Computed values

r2SCAN-L predicts that SiN2 [Pa-3] has an average volume per atom of 7.3 Å^3/atom.
HSE03 predicts that Ni2AgZn [P4/mmm] (remark: without LO-TO splitting) has a highest optical phonon frequency at Γ of 235 cm^-1.
Experiment gives Ba3Nb2O8 (R-3m) a volume of 17.29 Å³/atom (diffraction). DFT (r2SCAN) predicts that palmierite-type Ba3Nb2O8 has an average volume per atom of 17.4 Å^3/atom.
hybrid DFT (HSE06) gives KLaGe2O6 [Imm2] a crystal density of 6.375 g/cm^3, an average nearest-neighbor distance of 2.034 Å, a lattice parameter a of 5.365 Å, a lattice parameter b of 7.578 Å, a c-axis lattice parameter of 5.372 Å and an average of the 6 shortest interatomic distances from the Ge site of 1.899 Å.
MACE-MPA-0 (machine-learned potential) gives K2CaIBr3 [Cm] an average volume per atom of 36.6 Å^3/atom.
HSE12s gives Pt2ZnGa2 [P-3m1] a DOS within ~0.2 eV of EF of 0.232 states/eV per atom.
OFR2 predicts that TiW2C2 [Immm] has an E_form of -0.37 eV per atom.
DFT (PBEsol) predicts that Al3P2As [Imm2] has an E_form of -0.52 eV per atom.